Simulation summary

BaSrPdAg [Amm2] by OFR2 -> cell volume per atom 30.2 Å^3/atom
ZrRhPtAu [Pmmm] by PBEsol -> cell volume per atom 16.0 Å^3/atom
HfMoGe [Pnma] by PBEsol -> cell volume per atom 16.7 Å^3/atom
BaAuP [P6₃/mmc] by r2SCAN -> cell volume per atom 25.8 Å^3/atom
Ti₃Mo₂Si₂C₇ [R3m], -0.75% (0001) biaxial strain by r2SCAN -> cell volume per atom 12.1 Å^3/atom
VNbWC₃ [I4mm] by r2SCAN+rVV10 -> cell volume per atom 10.2 Å^3/atom
CsIF [I4/mmm] by HSE06 -> cell volume per atom 35.2 Å^3/atom
CaIrGe2 [R-3m] by OFR2 -> cell volume per atom 19.1 Å^3/atom
Ta3Ir4Cu [Pmmm] by r2SCAN+SOC -> cell volume per atom 15.2 Å^3/atom
NiPdIn₄ [P4/mmm] by PBEsol -> cell volume per atom 20.3 Å^3/atom
Ti3In3Al2 [P-62m] by SevenNet-l3i5 (machine-learned potential) -> cell volume per atom 18.7 Å^3/atom
CoCN2 [P63/mmc] by PET-OMAD-S (machine-learned potential) -> cell volume per atom 8.5 Å^3/atom
Ti₃Cu₄ [I4/mmm], -2% (001) biaxial strain by PBEsol -> cell volume per atom 13.2 Å^3/atom; vs measured: unstrained Ti3Cu4 (I4/mmm): volume 13.86 Å³/atom (diffraction)
TiRuCN [P-3m1] by r2SCAN-L -> cell volume per atom 10.2 Å^3/atom
La₂NiSi [R3m] by PBEsol -> cell volume per atom 21.4 Å^3/atom
Ir₂NiCuAl₄ [Cmmm] by r2SCAN+rVV10 -> cell volume per atom 12.8 Å^3/atom
YSbOS₂ [P4/nmm] by HSE06+D3(BJ) -> cell volume per atom 19.5 Å^3/atom
MgZnHg₄Se₄Te₂ [Cm], at p = 8 GPa by r2SCAN+D3(BJ)-ATM+SOC -> cell volume per atom 24.2 Å^3/atom
Ag₂SiS₃ [Cc] by r2SCAN -> cell volume per atom 21.2 Å^3/atom
Pb5Se4Te [R-3m] by HISS -> cell volume per atom 30.1 Å^3/atom
Ag2PtPd [P4/mmm] by MACE-MPA-0 (machine-learned potential) -> cell volume per atom 16.6 Å^3/atom
Sc2RuZn2 [I4/mmm] by BEEF-vdW -> cell volume per atom 17.5 Å^3/atom
LaBi₂O₄Br [P4/mmm], ε_[100] = -0.8%, uniaxial by r2SCAN+D3(BJ)-ATM -> cell volume per atom 18.3 Å^3/atom
Hf₂Ni₂Sn [Cmmm] by PBEsol -> cell volume per atom 16.9 Å^3/atom
Ba₄SbI₅ [C2/m] by HSE06 -> cell volume per atom 52.4 Å^3/atom
Ca₄MgTe₅ [Immm], -1% (001) biaxial strain by r2SCAN -> cell volume per atom 30.8 Å^3/atom
PdPtF₆ [R-3], ε_[0001] = -0.5%, uniaxial by PBEsol -> cell volume per atom 13.4 Å^3/atom; vs measured: unstrained PdPtF6 (R-3): volume 13.11 Å³/atom (diffraction)
Sr2ZrTiO6 [C2/m] by r2SCAN -> cell volume per atom 13.0 Å^3/atom
ordered HfSn₀.₅Ge₀.₅O₄ [C222] by LDA -> cell volume per atom 12.7 Å^3/atom
K₂Ag₂ZrS₄ [C222] by MACE-MPA-0 (machine-learned potential) -> cell volume per atom 28.0 Å^3/atom
ordered CdGeP₀.₅Sb₀.₅As [C2] by r2SCAN -> cell volume per atom 26.0 Å^3/atom
Ag₂HgGeS₂Te₂ [C2] by LC-ωPBE -> cell volume per atom 26.2 Å^3/atom